First-principles data

With HSE, we obtain for rhombohedral Cu1 In5 S2 Se6 (No. 160) (in the Sc₅CuSe₆S₂ lattice) a calculated lowest direct band-gap energy E_dir of 0.792 eV.
Calculations on tetragonal Au2 Be1 F4 (No. 121) with HSEsol yield a calculated band gap E_g of 0.76 eV.
Calculations on trigonal Mo1 Se6 V1 W1 (No. 156) with PBEsol+DMFT yield a largest long-lived d-shell local moment in the paramagnetic state of 0.585 Bohr magnetons, a largest instantaneous d-shell magnetic moment of 1.865 Bohr magnetons and a quasiparticle mass enhancement factor m*/m_b of 1.570.
With vdW-DF-cx, we obtain for rhombohedral Mo1 O2 (No. 160) a second-order elastic constant C33 of 47.14 GPa, a second-order elastic constant C44 of 10.07 GPa and a Poisson's ratio (Hill) of 0.267.
With RPA@r²SCAN, we obtain for GaBPAs (Pmm2) a formation energy per atom of -0.19 eV atom⁻¹.
Calculations on orthorhombic In2 Mg1 Te4 (No. 40) with DFT-LDA yield a calculated lowest direct band-gap energy E_dir of 0.418 eV.
Calculations on Sb2STe2 (Cm) (at 4.5 GPa) with r²SCAN+D3(BJ) yield an atomic volume of 26.4 Å^3/atom.
Calculations on monoclinic Ca3 Cu1 Rh1 (No. 11) (+1.6% biaxial (100) strain at constant perpendicular cell length) with AM05 yield a calculated band gap E_g of 0.00 eV.
With SCAN, we obtain for trigonal In1 S2 Sc1 (No. 164) a calculated band gap E_g of 0.00 eV.
With HSE06+D3(BJ), we obtain for hexagonal Al2 Br3 I3 (No. 174) (at 3 gigapascals) a calculated lowest direct band-gap energy E_dir of 3.334 eV.
Calculations on orthorhombic Al1 As6 Ga3 In2 (No. 21) (+1.5% equibiaxial strain in (001)) with HSE yield a calculated lowest direct band-gap energy E_dir of 0.946 eV, an E_strain of 3.404 meV atom⁻¹ and a mean in-plane stress σ_∥ (positive = tensile) of 1.504 GPa.
With GGA-PBEsol, we obtain for VZn5Ag2 (I4/mmm) a DOS within ~0.2 eV of E_F of 0.423 states/eV per atom, a spin polarisation in the vicinity of the Fermi level of -19.79 %, a G_H of 47.76 GPa, a Young's modulus (Voigt–Reuss–Hill average) of 126.2 GPa, a second-order elastic constant C11 of 155.7 GPa and a second-order elastic constant C12 of 114.1 GPa.
Calculations on monoclinic Ge3 Mo4 Si1 Zr4 (No. 6) with r²SCAN+SOC yield an atomic volume of 17.3 Å^3/atom.
Calculations on tetragonal Cu1 In1 Pd2 (No. 123) with r²SCAN yield a D_calc of 10.65 g/cm^3, an average nearest-neighbour interatomic distance of 2.747 Å, an a-axis length of 4.056 Å, a lattice constant c of 3.707 Å and an average of the 12 shortest interatomic distances from the Cu site of 2.787 Å.
Calculations on orthorhombic C₃H₅N₃O₈ (No. 36) (at 4 gigapascals) with r²SCAN+D3(BJ) yield an atomic volume of 8.6 Å^3/atom. Experimentally, C3H5N3O8 (Cmc21) at ambient pressure has a volume of 10.48 Å³/atom (293 K, diffraction).
Calculations on rhombohedral Fe3 Sn2 (No. 166) (at 3 gigapascals) with GGA-PBEsol yield a volume strain ε_V of -2.457 %.
With PET-OMAD-S (machine-learned potential), we obtain for cubic Ge5 N8 Sn1 (No. 216) (in the SnSi₅N₈ lattice) a longitudinal acoustic velocity (polycrystalline average) of 8.994 km s⁻¹, an aggregate shear-wave velocity V_S of 4.597 km s⁻¹ and an elastic-constant Debye temperature T_D of 734.7 K.
With PET-OMat-S (machine-learned potential), we obtain for rhombohedral Cr2 Hf1 N5 Ti2 (No. 160) an atomic volume of 9.7 Å^3/atom.
With HSE, we obtain for cubic Ga3 Mg1 (No. 221) a DOS within ~0.2 eV of E_F of 0.308 states/eV per atom.
With r²SCAN, we obtain for tetragonal Ag3 Nb1 O4 (No. 121) an atomic volume of 16.3 Å^3/atom.
With DFT-LDA, we obtain for anosovite-type Ta₃N₅ (+2.25% [001]/[010] shear strain) a calculated band gap E_g of 1.10 eV.
With GGA-PBEsol, we obtain for orthorhombic Hf3 N1 Ni1 (No. 63) (remark: without LO-TO splitting) an ω_max(Γ) of 521 cm-1.
With HSE06+D3(BJ), we obtain for triclinic C₈H₉NSe (No. 2) (at 1 gigapascals) a calculated band gap E_g of 2.88 eV.
With PBEsol+DMFT, we obtain for CoIrNi2Cu2 (C2/m) (on the lattice of CoIrPt2Cu2) a largest long-lived d-shell local moment in the paramagnetic state of 1.629 Bohr magnetons and a largest instantaneous d-shell magnetic moment of 1.885 Bohr magnetons.